Calculated properties

DFT (LDA) gives trigonal Hf2Sn3S10 [P-3m1] a theoretical minimum direct band gap of 1.561 eV.

WC gives tetragonal AuCu4 [I4/m] a theoretical energy gap of 0.0 eV.

DFT-r2SCAN gives rhombohedral Zr2SbS [R3m] a ρ of 6.676 g cm⁻³, a mean nearest-neighbour distance of 2.668 Å, an a-axis length of 3.785 Å, a c-axis length of 20.23 Å and an average nearest-neighbor distance at the 3-coordinate Zr site of 2.577 Å.

PET-MAD-S 1.6 (machine-learned potential) gives BaSrSbF [P4/nmm] a GH of 12.53 GPa, a VRH Young's modulus of 33.33 GPa, a c11 of 51.70 GPa, a c12 of 20.08 GPa, a c13 of 23.84 GPa and a c33 of 55.81 GPa.

DFT-PBEsol predicts that monoclinic FrAu2CuSe2 [C2/m] (+1% uniaxial strain along [010]) (remark: without LO-TO splitting) has a highest-frequency Γ mode without LO–TO splitting of 305 cm^-1.

MS1 predicts that Pt3SSe2Te3 [P3m1] (remark: doubtful: it includes the strain energy of another functional's geometry) has an enthalpy of formation of -0.4 eV/atom.

DFT-PBEsol gives orthorhombic MgSiN2 (+2.25% biaxial strain in the (100) plane) a theoretical energy gap of 3.8 eV. In the lab, unstrained MgSiN2 (Pna21) shows a band gap of 5.6 eV (X-ray emission and absorption).

DFT-PBEsol gives trigonal Sn4Ge7Pb [P3m1] a ρ of 5.871 g cm⁻³, a mean nearest-neighbour distance of 2.597 Å, an a-axis length of 4.272 Å, a c-axis length of 21.31 Å and an average nearest-neighbor distance at the 4-coordinate Pb site of 2.696 Å.

r2SCAN+SOC gives Sc2RuAg2 [I4/mmm] an enthalpy of formation of -0.5 eV/atom.

rev-vdW-DF2 predicts that SiTe [P63/mmc] has an atomic volume of 25 A^3/atom.

MACE-MPA-0+D3(BJ) (machine-learned potential) predicts that rhombohedral YOCl has an atomic volume of 20 A^3/atom. Experimentally, YOCl (P4/nmm) has a volume of 16.75 Å³/atom (diffraction).

DFT-HSE06 gives tetragonal Ti4C5 [I4/m] (on the lattice of Ti4N5) a theoretical energy gap of 0.0 eV.

rev-vdW-DF2 gives hexagonal GaBNAs [P-6m2] (-1% biaxial strain in the (0001) plane) an atomic volume of 16 A^3/atom.

rVV10 gives monoclinic ordered Sn0.25Ge0.75S [Pm] (-2.4% biaxial strain in the (001) plane) (remark: without LO-TO splitting) a highest-frequency Γ mode without LO–TO splitting of 296 cm^-1.

DFT-HSE06 gives cubic Y3SiC [Pm-3m] (on the lattice of Sc3SiC) (remark: without LO-TO splitting) a highest-frequency Γ mode without LO–TO splitting of 612 cm^-1.

BLYP gives cubic CaPbF6 [Fm-3m] (at 4 GPa) a theoretical minimum direct band gap of 3.604 eV.